| Compound | Symmetry | System | Theory | Remark | Result | measured |
|---|---|---|---|---|---|---|
| Ti2IrCuSn2 | I-42d | element: Sn | r2SCAN, harmonic | - | root-mean-square displacement of Sn along one axis at 298 K by r2SCAN 0.069 Å | - |
| TlCu2S2 | I4/mmm, tetragonal | - | DFT (r2SCAN) | - | phonon-limited resistivity at 300 K along the best direction in r2SCAN 33.11 μΩ cm | - |
| vacancy-ordered double perovskite Tl2ZrCl6 | Fm-3m | - | DFT (r2SCAN) | - | density 4.64 g/cm³; energy above competing phases -81 meV/atom; cohesive energy 3.73 eV/atom | density 4.65 g/cm³ |
| Ti2Au2Cd5 | I4/mmm, tetragonal | pair: Au Cd | PET-MAD, in a cluster expansion on structures that the potential relaxed and DFT didn't | or higher | temperature of full disorder by a learned potential's cluster expansion 4000 K | - |
| NaSrSn | P63/mmc, hexagonal | - | r2SCAN+rVV10 | - | density 3.88 g/cm³; energy above competing phases 113 meV/atom; cohesive energy 2.63 eV/atom; states at Fermi level 0.81 per eV per atom | - |
| K2Ag3BH4 | P3 | - | r2SCAN+rVV10 | - | volume 18.9 Å³ per atom | - |
| CuZnSb | F-43m, cubic | - | anisotropic Eliashberg theory in r2SCAN | - | superconducting temperature by anisotropic Eliashberg theory in r2SCAN 0.3 K | - |
| NaNbN2 | R-3m, rhombohedral | - | r2SCAN+rVV10 | - | energy of formation -1.03 eV per atom | - |
| Mn2TiS6 | P-3m1, trigonal | - | hybrid DFT (HSE06) | - | theoretical band gap 0.46 eV | - |
| Rb2NaTlI6 | Fm-3m, cubic | - | r2SCAN+rVV10 | - | hole mass in the heaviest direction 1.33 mₑ; holes' distance to the next band at their edge 0.00 eV; electrons' least distance to the next band, among the states near their edge 3.86 eV; holes' least distance to the next band, among the states near their edge 0.00 eV; distance from the electrons' edge to the other spin's 0.00 eV; distance from the holes' edge to the other spin's 0.00 eV | - |
| NbOCl3·H2O | P21/c, monoclinic | - | DFT (r2SCAN) | - | density 2.45 g/cm³; energy above competing phases 7 meV/atom; cohesive energy 4.20 eV/atom | - |
| NaAgNb2O6 | R3, rhombohedral | - | G0W0@r2SCAN | - | least direct gap by G0W0 from r2SCAN 3.95 eV; excess of the least direct gap over the band gap by G0W0 from r2SCAN 0.12 eV | - |
| SrSbH | P21/m, monoclinic | - | r2SCAN+rVV10 | - | net moment 0.00 μB per atom | - |
| LaBeSi | P-6m2, hexagonal | - | DFT (r2SCAN) | - | energy of formation -0.61 eV per atom | - |
| NaCd(SCN)3 | P63/m | - | DFT (r2SCAN) | - | electronic permittivity by r2SCAN 2.57 | - |
| zircon-type ScPO4 | - | - | DFT (r2SCAN) | - | density 3.69 g/cm³; energy above competing phases -152 meV/atom; cohesive energy 6.29 eV/atom | density 3.7 g/cm³ (tetragonal) |
| Y2Mg2Ru | I4/mmm, tetragonal | - | DFT (r2SCAN) | - | volume 23.9 Å³ per atom | - |
| Ir2GeSi | Pmc21 | - | DFT (r2SCAN) | - | density 13.48 g/cm³; energy above competing phases 44 meV/atom; cohesive energy 6.21 eV/atom; states at Fermi level 0.50 per eV per atom | - |
| Ca2BeAsP | Cmc21, orthorhombic | - | hybrid DFT (HSE06) | - | theoretical least direct gap 1.29 eV; density 2.94 g/cm³; energy above competing phases 46 meV/atom | - |
| ScInTe2 | R-3m, rhombohedral | - | DFT (r2SCAN) | - | volume 30.8 Å³ per atom | - |
| NaBa2N | P-3m1 | - | r2SCAN+rVV10 | - | least plasma energy over polarisations 1.08 eV; share of sunlight that a flat surface absorbs 58 %; plasmonic quality −ε1/ε2 at 1550 nm 1.03; reflectance at 1550 nm 72 %; contrast of the reflectance between polarisations at 1550 nm 46 points | - |
| GaSi3P | Cc | - | DFT (r2SCAN) | - | theoretical band gap 0.88 eV | - |
| Ba(OH)F | Imm2, orthorhombic | - | r2SCAN+rVV10 | - | theoretical band gap 5.27 eV | - |
| NaSnAs | P63mc | - | hybrid DFT (HSE06) | - | theoretical band gap 0.64 eV | band gap 0.65 eV (powder, diffuse reflectance) |
| NeAs2 | P63/mmc, hexagonal | - | r2SCAN+D4 | - | volume 26.9 Å³ per atom | - |
| Ba2LaNbO6 | C2/m, monoclinic | - | DFT (r2SCAN) | - | density 6.18 g/cm³; cohesive energy 6.44 eV/atom | - |
| Na3HO | R-3 | - | rev-vdW-DF2 | - | net moment 0.00 μB per atom | - |
| Mg(ClO2)2 | P-1 | - | hybrid DFT (HSE06) | - | theoretical least direct gap 3.75 eV | - |
| NaN3 | I4/mcm, tetragonal | - | hybrid DFT (HSE06) | - | theoretical band gap 4.96 eV | - |
| CsMnAs | P4/nmm, tetragonal | - | r2SCAN+rVV10 | - | energy of formation -0.68 eV per atom | - |
| BaSmO(BO3) | P-6m2, hexagonal | - | DFT (r2SCAN) | - | largest coupling of a longitudinal thickness vibration 4.7 %; largest longitudinal piezoelectric strain coefficient 13.4 pC/N; largest longitudinal piezoelectric stress coefficient 1.39 C/m²; largest transverse coefficient e31,f of a clamped film 1.95 C/m²; largest longitudinal piezoelectric voltage coefficient 50.3 mV m/N; largest harvesting figure e31,f²/ε 15.9 GPa | - |
| TlAgO2 | R-3m, rhombohedral | - | r2SCAN+rVV10 | - | density 8.91 g/cm³; energy above competing phases 4 meV/atom; cohesive energy 3.39 eV/atom; states at Fermi level 0.13 per eV per atom | - |